Computed values

DFT-HSE06 run on Sc2Ge2Se5, two-dimensional structure, both in-plane lattice constants changed by +1% finished: calculated direct gap Eg,dir = 1.206 eV
DFT-PBEsol run on Sr2GeMnO6 (P-3m1, No. 164), under an applied pressure of 3 GPa (remark: not the ground state) finished: harmonic average of the effective mass of holes over crystal directions = 2.708 m0, maximum site-projected spin moment = 2.355 μB
PW91 run on zincblende cadmium telluride finished: mean atomic volume = 36.3 Å³ per atom [experiment: volume = 34.01 Å³/atom (diffraction)]
PBE+U run on Gd6Cd8Zn15 intermetallic (Fm-3m, No. 225) finished: total magnetic moment per atom = 1.54 μB per atom
SCAN run on CuAl3 (Pm-3m) (remark: without LO-TO splitting) finished: highest Γ-point phonon frequency = 326 1/cm
EAM (force field) run on MoPt intermetallic (P4/mmm, No. 123) (remark: without LO-TO splitting) finished: highest Γ-point phonon frequency = 175 1/cm
DFT (LDA) run on TlO4Cl (F-43m, No. 216), under biaxial strain of +0.75% in the (110) plane (remark: doubtful) finished: electron effective mass = 0.73 m0
HSE06@PBE run on ordered Ba0.5Sr0.5HfO3 (Fm-3m, No. 225), under biaxial strain of -2.4% in the (001) plane finished: calculated direct gap Eg,dir = 5.412 eV
PET-OMat-S (machine-learned potential) run on MoCo3 (Pm-3m), on the lattice of NbCo3 finished: G_Hill = 101.5 GPa, aggregate Young's modulus Y (VRH) = 256.8 GPa, elastic modulus C11 = 272.9 GPa, elastic modulus C12 = 137.2 GPa, elastic modulus C44 = 132.9 GPa, ν_VRH = 0.265
DFT-PBEsol run on In3Al4P3As4 (R3m) finished: heat of formation = -0.34 eV/atom
DFT-r2SCAN run on RbInSiO4 (P63) (remark: doubtful: it includes the strain energy of another functional's geometry) finished: heat of formation = -2.39 eV/atom
MACE-MPA-0 (machine-learned potential) run on PtAg3 (P2/m) finished: heat of formation = 0.03 eV/atom